SrLaAu2P2 (P-3m1) by HSE06 → electronic DOS in a window of about ±0.2 eV centered on the Fermi energy 0.300 states/eV per atom
CuCd (Pnma, #62), at the lattice parameters of PdCd by LDA → electronic DOS in a window of about ±0.2 eV centered on the Fermi energy 0.319 states/eV per atom
Ni<sub>3</sub>In<sub>2</sub>Sn (P6/mmm, #191) by HSE06 → electronic DOS in a window of about ±0.2 eV centered on the Fermi energy 0.380 states/eV per atom
TiPtAl (P6<sub>3</sub>/mmc, #194) by rev-vdW-DF2 → electronic DOS in a window of about ±0.2 eV centered on the Fermi energy 0.697 states/eV per atom
Ta<sub>2</sub>Ti<sub>3</sub>CN<sub>4</sub> (P3m1, #156) by PBEsol → electronic DOS in a window of about ±0.2 eV centered on the Fermi energy 0.591 states/eV per atom, spin polarization near the Fermi level 24.62 %, Hill-averaged shear modulus G<sub>H</sub> 126.2 GPa, isotropic Young's modulus in the Voigt–Reuss–Hill (VRH) scheme 331.0 GPa, elastic tensor component C<sub>11</sub> 553.0 GPa, elastic tensor component C<sub>12</sub> 170.1 GPa
LaNi<sub>4</sub>Ge (Cmmm, #65) by LDA → electronic DOS in a window of about ±0.2 eV centered on the Fermi energy 0.631 states/eV per atom
L12 Ag<sub>3</sub>In, -1% uniaxial strain parallel to [111] by r2SCAN → electronic DOS in a window of about ±0.2 eV centered on the Fermi energy 0.289 states/eV per atom, average electron speed at the Fermi level 12.68 10⁵ m/s
WPtAg (P4/nmm, #129), (001) in-plane biaxial strain of +2.4%, no out-of-plane cell relaxation by r2SCAN → electronic DOS in a window of about ±0.2 eV centered on the Fermi energy 0.411 states/eV per atom, energy difference ΔE with respect to the unstrained lattice 27.06 meV atom⁻¹, direction-averaged in-plane stress σ<sub>ip</sub> (positive for tension) 10.42 GPa
PtCu<sub>3</sub> (I4/mmm, #139) by LDA → electronic DOS in a window of about ±0.2 eV centered on the Fermi energy 0.264 states/eV per atom, ΔE relative to Pm-3m 3.12 meV atom⁻¹
AuPt (P-6m2, #187) by r2SCAN → electronic DOS in a window of about ±0.2 eV centered on the Fermi energy 1.156 states/eV per atom, average electron speed at the Fermi level 3.295 10⁵ m/s
TiAg<sub>2</sub>Al<sub>3</sub> (Pm, #6), at the lattice parameters of TiCu<sub>2</sub>Al<sub>3</sub> by r2SCAN → electronic DOS in a window of about ±0.2 eV centered on the Fermi energy 0.322 states/eV per atom, Drude ħω_p (rms average over x, y and z) 4.674 eV, mean ρ<sub>0</sub> × λ over crystal directions 15.36 10⁻¹⁶ Ω m²
ScCu<sub>2</sub>Zn (Fm-3m, #225) by HSE06 → electronic DOS in a window of about ±0.2 eV centered on the Fermi energy 0.504 states/eV per atom, average electron speed at the Fermi level 6.043 10⁵ m/s
ScAgCuMg (F-43m, #216) by HSE06 → electronic DOS in a window of about ±0.2 eV centered on the Fermi energy 0.556 states/eV per atom, average electron speed at the Fermi level 6.266 10⁵ m/s, Hill-averaged shear modulus G<sub>H</sub> 31.67 GPa, isotropic Young's modulus in the Voigt–Reuss–Hill (VRH) scheme 83.46 GPa, elastic tensor component C<sub>11</sub> 101.9 GPa, elastic tensor component C<sub>12</sub> 63.44 GPa
Ta<sub>3</sub>FeRh<sub>2</sub> (P4/mmm, #123) by PBEsol → electronic DOS in a window of about ±0.2 eV centered on the Fermi energy 0.961 states/eV per atom, Hill-averaged shear modulus G<sub>H</sub> 74.32 GPa, isotropic Young's modulus in the Voigt–Reuss–Hill (VRH) scheme 203.4 GPa, elastic tensor component C<sub>11</sub> 384.4 GPa, elastic tensor component C<sub>12</sub> 175.0 GPa, elastic tensor component C<sub>13</sub> 202.8 GPa
ZrAu<sub>3</sub> (P6<sub>3</sub>/mmc, #194) by r²SCAN-L → electronic DOS in a window of about ±0.2 eV centered on the Fermi energy 0.688 states/eV per atom
CoCuAg<sub>8</sub> (Cmmm, #65), at the lattice parameters of CoCuPt<sub>8</sub> by HSE06 (remark: doubtful) → electronic DOS in a window of about ±0.2 eV centered on the Fermi energy 0.209 states/eV per atom
TiAgAu (I4mm, #107) by LDA+SOC → electronic DOS in a window of about ±0.2 eV centered on the Fermi energy 0.825 states/eV per atom, maximum spin magnetic moment on a single atom 0.151 μ_B, largest single-atom μ<sub>orb</sub> (magnitude) 0.017 μ_B
MnGaGe (P4/nmm, #129), biaxially strained by -3.6% in the (100) plane by MS-PBEl → electronic DOS in a window of about ±0.2 eV centered on the Fermi energy 0.357 states/eV per atom, spin polarization near the Fermi level -11.34 %, maximum spin magnetic moment on a single atom 1.977 μ_B; vs lab value: unstrained MnGaGe (Cu2Sb type, P4/nmm): ordered moment 1.66 μB (for Mn, M(I) site)
CuAgZnIn (F-43m, #216) by rMGGAC → electronic DOS in a window of about ±0.2 eV centered on the Fermi energy 0.175 states/eV per atom
SnGe<sub>4</sub> (R3m, #160), at 6 GPa by r2SCAN → electronic DOS in a window of about ±0.2 eV centered on the Fermi energy 0.023 states/eV per atom
CuRh$_{2}$MgB (P4/mmm) by LDA (remark: doubtful) → electronic DOS in a window of about ±0.2 eV centered on the Fermi energy 0.116 states/eV per atom
W<sub>2</sub>NbRu<sub>2</sub>Cu (P4mm, #99), at the lattice parameters of Ta<sub>2</sub>NbRu<sub>2</sub>Cu by PBEsol → electronic DOS in a window of about ±0.2 eV centered on the Fermi energy 1.118 states/eV per atom, Drude ħω_p (rms average over x, y and z) 3.963 eV, in-plane Drude plasma frequency 4.591 eV, mean ρ<sub>0</sub> × λ over crystal directions 10.55 10⁻¹⁶ Ω m², resistivity–mean free path product in the basal plane 8.061 10⁻¹⁶ Ω m²
B2 CoGa, -1% uniaxial strain parallel to [001] by PBEsol (remark: doubtful: the average over energy may be far from the value at the Fermi level itself, and can even change the other way) → electronic DOS in a window of about ±0.2 eV centered on the Fermi energy 0.692 states/eV per atom, average electron speed at the Fermi level 2.677 10⁵ m/s
L21 NbCo<sub>2</sub>Al by r2SCAN → electronic DOS in a window of about ±0.2 eV centered on the Fermi energy 0.211 states/eV per atom, average electron speed at the Fermi level 4.539 10⁵ m/s, spin polarization near the Fermi level 99.97 %, maximum spin magnetic moment on a single atom 1.187 μ_B; vs lab value: ordered moment 0.67 μB (for Co)
W<sub>8</sub>NbMo (P-1, #2) by r²SCAN+SOC (remark: doubtful) → electronic DOS in a window of about ±0.2 eV centered on the Fermi energy 0.400 states/eV per atom
TiPdCu (I4mm, #107), at the lattice parameters of HfPdCu by r²SCAN+SOC → electronic DOS in a window of about ±0.2 eV centered on the Fermi energy 0.551 states/eV per atom, average electron speed at the Fermi level 3.252 10⁵ m/s
IrNiGeSi (Pmn2<sub>1</sub>, #31) by LDA → electronic DOS in a window of about ±0.2 eV centered on the Fermi energy 0.185 states/eV per atom
Ir<sub>3</sub>CuAl<sub>4</sub> (P4/mmm, #123) by optPBE-vdW → electronic DOS in a window of about ±0.2 eV centered on the Fermi energy 0.233 states/eV per atom
Ti<sub>2</sub>Pd<sub>3</sub>Ag (P4mm, #99) by BEEF-vdW → electronic DOS in a window of about ±0.2 eV centered on the Fermi energy 0.504 states/eV per atom
CoGaF<sub>6</sub> (R-3, #148) by SCAN+rVV10 → electronic DOS in a window of about ±0.2 eV centered on the Fermi energy 0.646 states/eV per atom, spin polarization near the Fermi level -100 %, maximum spin magnetic moment on a single atom 3.248 μ_B
Sr<sub>2</sub>PdPtPb<sub>6</sub> (Amm2, #38), at the lattice parameters of Sr<sub>2</sub>PdPtSn<sub>6</sub> by PBEsol → electronic DOS in a window of about ±0.2 eV centered on the Fermi energy 0.348 states/eV per atom
MgYPdAg (F-43m, #216) by r2SCAN → electronic DOS in a window of about ±0.2 eV centered on the Fermi energy 0.621 states/eV per atom, average electron speed at the Fermi level 6.241 10⁵ m/s, Hill-averaged shear modulus G<sub>H</sub> 17.75 GPa, isotropic Young's modulus in the Voigt–Reuss–Hill (VRH) scheme 49.72 GPa, elastic tensor component C<sub>11</sub> 111.5 GPa, elastic tensor component C<sub>12</sub> 68.73 GPa